Simulation summary

Cs$_2$PbO$_2$(011) surface [P$\bar{1}$] by r²SCAN+rVV10 → χ (semilocal DFT) 1.00 eV, semilocal ionization energy 3.10 eV
BaAu$_3$In$_3$(121) surface [Pmmn] by r²SCAN+rVV10 → specific surface energy 0.87 J m-2
La$_3$Ni$_4$P$_4$O$_2$ [I4/mmm], temperature: 1200 by PET-MAD corrected by r²SCAN, by classical dynamics at 300 K → linear thermal expansion coefficient at room temperature from molecular dynamics with a DFT-corrected potential 11.2 ppm/K
rock-salt scandium arsenide [Fm$\bar{3}$m] by RPA on RPBE's orbitals, for r²SCAN's lowest face → surface energy γ (RPA) 0.89 J m-2
Mg$_2$ZnO$_3$ [P$\bar{3}$m1], O self-interstitial (O$_\text{i}$) by the study of a defect (r²SCAN, against HSE06's band edges) → ΔH$_f$ of the defect at E$_F$ = E$_{VBM}$ + E$_g$/2 in its most favorable growth limit 3.44 eV, formation energy of the interstitial with the Fermi level at midgap, referenced to the pure element 2.34 eV
MgGa$_2$SnN$_4$ [Pc] by r²SCAN+rVV10 → bulk modulus K 166 GPa
β-LiAsSe$_2$ by HSE06 → calculated energy band gap 1.27 eV [expt.: band gap = 1.11 eV (powder)]
Ga$_4$GeSb$_2$Te [I$\bar{4}$] by r2SCAN → volume 27.6 Å3/atom